First-principles data

* francisite (BiCu₃O₂(SeO₃)₂Cl): r²SCANh volume 14.8 Å3/atom; vs experiment: volume 14.73 Å³/atom (diffraction)
* CsSnI3 [Pnma]: HSE06+D3 (remark: it relaxed far from the starting structure) volume 44.2 Å3/atom; vs experiment: volume 43.59 Å³/atom (300 K, diffraction)